Computed values

- Ta2GaC MAX phase in P6_3/mmc, No. 194, under biaxial strain of +1.2% in the (0001) plane: r2SCAN (remark: without LO-TO splitting) maximum zone-center phonon frequency (no LO-TO splitting) 655 1/cm
- GaAlPAs in R3m, No. 160: r2SCAN compression modulus 81 GPa
- EuGe2-type calcium disilicide in P-3m1, No. 164: PET-OMAD-S (machine-learned potential) G_VRH 26.75 GPa, E_Hill 69.48 GPa, elastic constant C11 121.5 GPa, elastic constant C12 59.51 GPa, elastic constant C13 39.40 GPa, elastic constant C33 54.65 GPa
- CuCd2GaTe4 in I-4, No. 82: PET-MAD-S 1.6 (machine-learned potential) elastic constant C44 25.31 GPa, Poisson's ratio (Voigt–Reuss–Hill average) 0.324, longitudinal wave speed cL in a polycrystal 3.426 km/s, transverse elastic wave velocity in the polycrystal 1.750 km/s, Debye temperature from elastic constants 185.7 K
- Nb5Ru in P4/mmm, No. 123: r2SCAN mass density 9.101 g/cm3, avg. NN distance rNN 2.804 Å, unit cell dimension a 3.239 Å, lattice constant c 9.835 Å, mean distance between the Nb site and its first-shell neighbors 2.921 Å
- HfZrRu2As2 in P-4m2, No. 115: HSE06 elastic constant C33 239.0 GPa, elastic constant C44 56.41 GPa, Poisson's ratio (Voigt–Reuss–Hill average) 0.359, longitudinal wave speed cL in a polycrystal 5.039 km/s, transverse elastic wave velocity in the polycrystal 2.365 km/s, Debye temperature from elastic constants 300.1 K
- Fr2Li3Cl5 in C2/m, No. 12: PBEsol compression modulus 19 GPa
- ordered Mg0.75Cd0.25O in P-6m2, No. 187: PBEsol (remark: doubtful) reciprocal of the direction-averaged inverse hole effective mass 1.020 m_0
- AlBP2 in Pmn2_1, No. 31, under uniaxial strain of +1.5% in the [100] direction: PBEsol (remark: without LO-TO splitting) maximum zone-center phonon frequency (no LO-TO splitting) 682 1/cm
- AlGa3CO4 in Cc, No. 9: PBEsol low-frequency dielectric constant 7
- beta-cobalt monoaluminide, under +3% shear between [001] and [110]: HSEsol lowest zone-centre optic mode frequency (negative when imaginary) 327.9 1/cm
- Y2ScAlO6 in R-3, No. 148: PBEsol compression modulus 155 GPa
- Li4Ag4Se3S in Cm, No. 8: PBEsol compression modulus 46 GPa
- Nb2O5 in Fdd2: r2SCAN (remark: doubtful: it relaxed to a cell whose proportions differ from the given one's by over 8%) volume per atom 23 Å³ per atom [experiment: Nb2O5 (C2/c): volume = 11.91 Å³/atom (diffraction)]
- La4PdPtSi6 in C2, No. 5: OFR2 ΔEf -1.0 eV atom⁻¹
- Mn2Ru4Al3In3 in I4/mmm, No. 139: HSE06 theoretical band gap 0.0 eV